Within MACE-MPA-0+D3(BJ) (machine-learned potential), monoclinic BiSbSeTe2 (P2_1/m, no. 11) is found to have a volume of 31 Å³ per atom.
Within PBE+D3(BJ), hexagonal ordered InSe0.5S0.5 (P6_3mc, no. 186) is found to have a volume of 28 Å³ per atom.
Within MACE-MPA-0 (machine-learned potential), hexagonal intermetallic EuAu5 (P6/mmm, no. 191) is found to have a volume of 22 Å³ per atom. When it is measured, the volume is 20.53 Å³/atom (diffraction).
Within PET-OMat-S (machine-learned potential), monoclinic scandium gallium aluminum nitride ScGa2Al3N6 (C2/m, no. 12) is found to have a volume of 9 Å³ per atom.
Within PBEsol, Ba2CaHfZr2O9 (Amm2) is found to have a volume of 14 Å³ per atom.
Within LDA, cubic BP is found to have a volume of 11 Å³ per atom. Measurements on BP (F-43m) find a volume of 11.77 Å³/atom (diffraction).
trigonal In2AlP2As (P3m1, no. 156) was studied in PET-MAD-S 1.6 (machine-learned potential), where its volume equals 25 Å³ per atom.
monoclinic intermetallic CoNi5Cu2 (Pm, no. 6) was studied in PBEsol, where its volume equals 11 Å³ per atom.